We ran DFT (PBEsol) on triclinic ZnHgCdTe3 (space group P1) and found that its Hg–neighbour distance averaged over the 4 closest atoms is 2.814 angstrom.
We ran PET-OMat-S (machine-learned potential) on a Pb-on-Ga substitution (PbGa) in CuAu-I ordered In0.5Ga0.5As (space group P-4m2) (1 in every 8 substituted) and found that its energy of substitution is 1.09 eV.
We ran DFT (PBE) on Li4B2O5 (space group C2/c) and found that its Li–neighbour distance averaged over the 4 closest atoms is 2.038 angstrom.
When monoclinic AlIn4P3As2 (space group Cm) is calculated with DFT (PBEsol), the shortest interatomic distance d_min is 2.371 angstrom.
When Sr4SeS3 (space group Pm-3m) is calculated with DFT (LDA), the m_e* is 0.37 m_0.
When a neutral W-on-Ge antisite in WMoGeSi3 (space group Amm2) (36-atom cell, from the pure elements) is calculated with DFT (r2SCAN), the formation energy E_f is 3.21 eV.
When the tetragonal AlCuCoTi (110) surface (space group P4mm) (slab thickness = 9.9 Å) is calculated with SevenNet-0 (machine-learned potential), the surface energy per unit area is 1.41 J m⁻².
When a neutral W vacancy in WVS2Se2 (space group P3m1) (24-atom cell, from the pure elements) is calculated with vdW-DF-cx (remark: doubtful: it includes the strain energy of another functional's geometry), the formation energy E_f is 5.25 eV.
When a (110)-oriented film of elemental tin (~12 Å thick) is calculated with DFT (LDA), the WF is 4.61 eV.
When a neutral O vacancy (VO) in rhombohedral AlInO3 (space group R3c) (40-atom simulation cell) is calculated with DFT (PBEsol), the mean outward displacement of first-shell atoms from the defect site is -0.025 angstrom and the maximum change in position of a host atom is 0.405 angstrom.
When the orthorhombic ordered W0.5Mo0.5 (001) surface (space group Imma) (slab thickness = 17.8 Å) is calculated with EAM (force field), the surface energy per unit area is 2.40 J m⁻².
We ran hybrid DFT (HSE06) on the rhombohedral AlScSb2 (11-20) surface (space group R3m) (slab thickness = 8.9 Å) (remark: doubtful: the cells may differ in a second way, such as a distortion that only some of them made, so their differences needn't come from the stated change) and found that its calculated electronic band gap is 0.85 eV.
We ran PET-OMat-S (machine-learned potential) on tetragonal Cr2Ti5HfN8 (space group I4/mmm) (remark: not the ground state) and found that its formation enthalpy is -1.44 eV per atom.
We ran revPBE on the face-centered cubic nickel (001) surface (slab thickness = 8.7 Å) (remark: doubtful: it includes the strain energy of another functional's geometry) and found that its surface energy per unit area is 2.05 J m⁻². When Ni (Fm-3m) is measured, the mean surface energy is 1.94 J/m² (at melting point, in vacuum, zero creep).
We ran DFT (PBEsol) on the (110) surface of fluorite CdF2 (space group Fm-3m) (9.5 Å film) and found that its calculated direct band gap is 3.036 eV. In the lab, bulk CdF2 (Fm-3m) shows a smallest direct gap of 8.7 eV.
We ran HSE06@PBE on the cubic dilithium oxide (111) surface (space group Fm-3m) (slab thickness = 13.2 Å) and found that its E_vac − E_CBM is 0.89 eV.